First-principles data

Task: estimate the rev-vdW-DF2 result for Mo3VSe4Te4 (space group Pm, monoclinic) (-4.5% uniaxial strain along [010]).
Answer: volume 22.4 Å^3/atom

Q: What does PBEsol give for Na2AlF5 (space group Immm, orthorhombic)?
A: The Hill-averaged shear modulus G_H is 30.86 GPa, the E_Hill is 77.91 GPa, the Hill-averaged Poisson ratio is 0.262, the aggregate compressional wave velocity V_P is 5.820 km s⁻¹ and the transverse acoustic velocity v_T in polycrystalline form is 3.303 km s⁻¹.

Task: estimate the SG4 result for BaO (barium monoxide) (space group P63mc, hexagonal).
Answer: C11 72.18 GPa, C12 74.30 GPa, C13 23.91 GPa, C33 50.69 GPa and C44 19.83 GPa

Task: estimate the r2SCAN+D3(BJ) result for HfZrMoS6 (space group P-31m, trigonal).
Answer: formation energy -1.43 eV atom⁻¹

Task: estimate the LDA result for ordered Mg1.5Hg0.5Ag (space group P4/mmm, tetragonal).
Answer: mean density of states in a window of roughly ±0.2 eV centred on E_F 0.299 states/eV per atom

Task: estimate the r2SCAN result for ordered Al2Se2Te0.5S0.5 (space group Pmm2, orthorhombic) (+3% biaxial strain in the (100) plane, other dimensions held).
Answer: average nearest-neighbor distance ⟨d_NN⟩ 2.387 angstrom, min. Al–1NN distance 2.220 angstrom and longest Al bond length in the first coordination shell 2.570 angstrom

Task: estimate the r2SCAN result for Mg3Y2Co2 (space group Cmmm, orthorhombic) (+2.4% shear strain between [100] and [010]).
Answer: mean density of states in a window of roughly ±0.2 eV centred on E_F 0.663 states/eV per atom, strain energy per atom 1.138 meV per atom and shear stress component 0.706 GPa

Task: estimate the r2SCAN result for Ru3CuAl4 (space group P2/m, monoclinic).
Answer: volume 13.4 Å^3/atom

Q: What does RPA@r2SCAN give for WN (space group P63mc)?
A: The total energy with respect to the Pnma structure is 218.8 meV per atom.

Q: What does r2SCAN+D3(BJ) give for ScSb3Se4Te2 (space group Cm, monoclinic)?
A: The computed direct gap E_g,dir is 0.793 eV.

Task: estimate the PET-MAD-S 1.6 (machine-learned potential) result for Mg4Pd3Cd (space group R-3m, rhombohedral).
Answer: volume 16.7 Å^3/atom

Q: What does PET-OMat-S (machine-learned potential) give for BaMoS4 (space group I41/a) (+1.6% biaxial strain in the (001) plane)?
A: The strain energy per atom is 1.776 meV per atom and the direction-averaged in-plane stress σ_ip (positive for tension) is 0.594 GPa.

Q: What does r2SCAN give for CsSrP (space group P4/nmm, tetragonal) (on the lattice of CsCaP)?
A: The computed direct gap E_g,dir is 1.733 eV.

Task: estimate the r2SCAN result for Nb3Au2 (space group I4/mmm, tetragonal).
Answer: C33 285.7 GPa, C44 53.32 GPa, Hill-averaged Poisson ratio 0.354, aggregate compressional wave velocity V_P 4.597 km s⁻¹, transverse acoustic velocity v_T in polycrystalline form 2.188 km s⁻¹ and elastic-constant Debye temperature T_D 281.2 K

Q: What does r2SCAN give for VSTe (space group P2/m, monoclinic)?
A: The net magnetic moment μ is 0.34 Bohr magnetons per atom.

Measurements on C (Fd-3m) find a volume of 5.67 Å³/atom (diffraction).
Task: estimate the HSE06 result for cubic diamond (carbon).
Answer: volume 5.6 Å^3/atom